Mo₃TiC₂N₂ in #164, O_C center, x_O = 25% by r2SCAN => cell length a 2.886 Å, c-axis length 11.35 Å, avg. dopant–NN distance (6 neighbors) 2.262 Å, volume change per atom 0.067 %
AlGa₄InSb₆ in #156, Zn_Ga center (site 3 of 4), 1 out of 12 by PBEsol => cell length a 4.368 Å, c-axis length 21.42 Å, avg. dopant–NN distance (4 neighbors) 2.616 Å, volume change per atom -0.867 %
titanium dioxide in #139, In_Ti center, x_In = 12.5% by LDA => cell length a 8.681 Å, c-axis length 3.788 Å, avg. dopant–NN distance (4 neighbors) 2.027 Å, volume change per atom 3.639 %
TaNb3N4 in P-6m2 by PBE => cell length a 2.958 Å, c-axis length 11.55 Å
Hf2CO in R-3m by r2SCAN => cell length a 3.245 Å, c-axis length 16.06 Å
Ga3AlAs4 in Cm by PBE => cell length a 15.11 Å, lattice parameter b 4.065 Å, c-axis length 7.028 Å
alpha-lithium aluminate in #166, N_O center, in-plane biaxial strain of -0.75%, (0001) orientation (pseudocubic {111}), 1-in-14 substitution by PBEsol => cell length a 2.782 Å, c-axis length 14.17 Å, avg. dopant–NN distance (6 neighbors) 2.020 Å, volume change per atom -0.308 %
HfZrGe2S2 in P4mm, P substituting for S (next to 4 Hf and 1 Zr), 1 in 8 by r2SCAN => cell length a 3.622 Å, c-axis length 8.028 Å, avg. dopant–NN distance (5 neighbors) 2.682 Å, volume change per atom 0.138 %
Sc₂TeSe in #156 by PBE+D3(BJ) => cell length a 3.845 Å, c-axis length 22.37 Å
In₈P₃As₂Sb₃ in #6, Pb_In center (next to 2 As, 1 P and 1 Sb), x_Pb = 12.5% by r2SCAN => cell length a 7.691 Å, lattice parameter b 8.857 Å, c-axis length 7.628 Å, avg. dopant–NN distance (4 neighbors) 2.861 Å, volume change per atom 2.517 %
vacancy-ordered double perovskite cesium hexachlorostannate in #225 by PBEsol => cell length a 10.35 Å, D_calc 3.582 g/cm3, mean NN distance 2.719 Å, avg. NN distance (Cl) 2.451 Å; vs observed: a = 10.37 Å (K2PtCl6 type (J1_1))
B2 AgSc by PBE => cell length a 3.439 Å, D_calc 6.240 g/cm3, mean NN distance 2.978 Å, avg. distance from Sc to its 8 NNs 2.978 Å; vs observed: a = 3.412 Å (experimental lattice constant quoted from earlier work)
CSi4 in C2/m, P substituting for Si (site 1 of 4), 6.25% P by PBE => cell length a 7.267 Å, lattice parameter b 2.559 Å, c-axis length 16.29 Å, mean dopant–nearest-neighbour distance 1.847 Å, volume change per atom 5.839 %
CaHCl in P63/mmc, Se substituting for Cl, 1 in 8 by PBE => cell length a 3.883 Å, c-axis length 8.071 Å, avg. dopant–NN distance (12 neighbors) 3.019 Å, volume change per atom 0.635 %
Ag₃CsS₂ in #12 by PBEsol => cell length a 15.82 Å, lattice parameter b 4.247 Å, c-axis length 8.972 Å, conventional unit-cell parameter β 112.9 deg; vs observed: a = 16.175, b = 4.325, c = 8.98 Å (Guinier powder X-ray diffraction, on the paper's own axes)
Ge₃Si₅ in #8, Al_Ge center (site 3 of 3), x_Al = 16.7% by PBE => cell length a 13.13 Å, lattice parameter b 3.938 Å, c-axis length 6.858 Å, avg. dopant–NN distance (4 neighbors) 2.458 Å, volume change per atom 0.771 %
hexagonal Laves phase FeBe₂ by PBEsol => cell length a 4.134 Å, c-axis length 6.725 Å, D_calc 4.930 g/cm3, mean NN distance 2.155 Å, minimum atomic pair distance r_min 2.018 Å; vs observed: a = 4.219, c = 6.856 Å (300 K, experimental value quoted from Okamoto and Tanner's assessment), density = 4.632 g/cm³ (X-ray density)
NiRuSi₄ in #123 by PBE => cell length a 3.881 Å, c-axis length 5.679 Å, D_calc 5.282 g/cm3, mean NN distance 2.375 Å, minimum atomic pair distance r_min 2.360 Å
MoZrN₂ in #187, Hf_Zr center, x_Hf = 11.1% by r2SCAN => cell length a 2.983 Å, c-axis length 5.685 Å, avg. dopant–NN distance (6 neighbors) 2.299 Å, volume change per atom -0.252 %
Hg₃STe₂ in #156, Cd_Hg center (next to 4 Te), 1 out of 12 by r2SCAN => cell length a 4.505 Å, c-axis length 11.04 Å, avg. dopant–NN distance (4 neighbors) 2.808 Å, volume change per atom -0.058 %
tungsten, Nb_W center, 1 out of 32 by PBEsol => cell length a 3.159 Å, avg. dopant–NN distance (8 neighbors) 2.748 Å, volume change per atom 0.310 %
ZnMg₆O₇ in #166, N_O center (site 3 of 4), x_N = 4.76% by PBE => cell length a 3.015 Å, c-axis length 51.93 Å, avg. dopant–NN distance (6 neighbors) 2.160 Å, volume change per atom 0.719 %
AlIn₂P₂As in #156, Ge_As center, 1 out of 4 by r2SCAN => cell length a 4.097 Å, c-axis length 10.22 Å, avg. dopant–NN distance (4 neighbors) 2.588 Å, volume change per atom -0.071 %
Mo₂W₂S₇Te in #156 by r²SCAN+D3(BJ) => cell length a 3.210 Å, c-axis length 25.18 Å
cadmium sulfide in #160, In_Cd center, -0.75% biaxial strain in the (111) plane, 1/16 doping by PBEsol => cell length a 4.094 Å, c-axis length 10.22 Å, avg. dopant–NN distance (4 neighbors) 2.510 Å, volume change per atom 0.768 %
Bi₂Sb₂S₃Te₃, Pb_Sb center (site 1 of 2) in a sheet, 1 out of 4 by PBE => cell length a 4.185 Å, lattice parameter b 7.297 Å, distance between the outermost atomic planes 7.350 Å, avg. dopant–NN distance (6 neighbors) 3.073 Å, per-atom area change ΔA/A_0 0.298 %
Zr₂CN in #123, O_C center, 1 out of 8 by r2SCAN => cell length a 3.284 Å, c-axis length 4.641 Å, avg. dopant–NN distance (6 neighbors) 2.397 Å, volume change per atom -0.323 %
Cu₂H in #12 by r2SCAN => cell length a 4.517 Å, lattice parameter b 2.610 Å, c-axis length 4.599 Å
half-Heusler SnPtTi in #216 by r2SCAN => cell length a 6.188 Å; vs observed: a = 6.16 Å (diffraction)
NiIrSi₂ in #26 by PBE => cell length a 3.299 Å, lattice parameter b 5.979 Å, c-axis length 5.432 Å, D_calc 9.517 g/cm3, mean NN distance 2.345 Å, minimum atomic pair distance r_min 2.320 Å
PbBa in #63 by PBE => cell length a 5.384 Å, lattice parameter b 12.87 Å, c-axis length 4.895 Å, D_calc 6.745 g/cm3, mean NN distance 3.438 Å, minimum atomic pair distance r_min 3.171 Å; vs observed: a = 5.29, b = 12.6, c = 4.78 Å (on the paper's own axes)
Hf₃As₂S₃ in #189 by PBEsol => cell length a 7.103 Å, c-axis length 3.623 Å, D_calc 8.197 g/cm3, mean NN distance 2.559 Å, avg. distance from As to its 6 NNs 2.833 Å